Simulation summary

crystal; space group; case; method; volume [Å³/atom]; experiment
V3NbN4; P4/mmm; -; PET-OMat-S (machine-learned potential); 9; -
B2 MgSc; Pm-3m; -; DFT (LDA); 22; -
NaCl-type HfC; -; -; DFT-PBE; 13; -
BAl2P2As; I-4m2, no. 119; -; DFT-PBE; 18; -
fcc Ti; -; -; GFN1-xTB (tight binding); 18; Ti (P63/mmc): volume = 17.66 Å³/atom (diffraction)
CdCSe3; R-3c, no. 167; -; DFT-PBEsol; 23; -
Pt2Ga3; P-3m1, no. 164; ε_biax = -0.75% in the (0001) plane; PET-MAD-S 1.6 (machine-learned potential); 16; unstrained Pt2Ga3 (P-3m1): volume = 15.95 Å³/atom (diffraction)
ordered Sc0.5In0.5N; P4/mmm, no. 123; -; DFT (r2SCAN); 12; -
Zn2SSe; P-4m2; -; PBE+D3(BJ); 21; -
calcite-type ScBO3; R-3c, no. 167; -; DFT-PBEsol; 10; volume = 9.93 Å³/atom (diffraction)
Cu; -; -; DFT (LDA); 11; volume = 11.81 Å³/atom (diffraction)
SiTi3N2; Amm2, no. 38; -; DFT (r2SCAN); 14; -
ordered Ta0.5Nb0.5Al; Fm-3m, no. 225; -; DFT-PBEsol; 16; -
AgCuSi; P6_3/mmc, no. 194; -; DFT-PBE; 15; -
K4I3Br; Pm-3m; -; DFT-PBEsol; 41; -
TaRuCN; P3m1, no. 156; -; MACE-MPA-0 (machine-learned potential); 11; -